Simulation summary

| compound | symmetry | case | method | result | expt. |
|---|---|---|---|---|---|
| PbZnSe2 | #160 | - | rev-vdW-DF2 | calculated Eg (direct) 1.353 eV | - |
| Al2Se3 | #169 | - | PBE | average volume per atom 25.6 Å³ per atom | Al2Se3 (Cc): volume 24.63 Å³/atom (diffraction) |
| Ga4AlPAs4 | R3m | +2% biaxial strain in the (0001) plane, other dimensions held | optB88-vdW | calculated Eg (direct) 0.507 eV | - |
| In3AlSb2As2 | #5 | -0.8% equibiaxial strain in (100) | PBEsol | average volume per atom 29.3 Å³ per atom | - |
| TiS2 | #164 | +1% equibiaxial strain in (0001) | PBEsol | average vF 3.268 10⁵ m/s | - |
| antifluorite Cu2Te | - | 9 GPa | PBE | average volume per atom 17.8 Å³ per atom | - |
| ordered CdS0.2Se0.8 | #160 | +3% equibiaxial strain in (001), other strain components zero | Stillinger-Weber (force field) | E_strain 19.57 meV per atom; ⟨σ∥⟩ (tension positive) 3.659 GPa | - |
| Mo4STe7 | P3m1 | - | rev-vdW-DF2 | average volume per atom 24.3 Å³ per atom | - |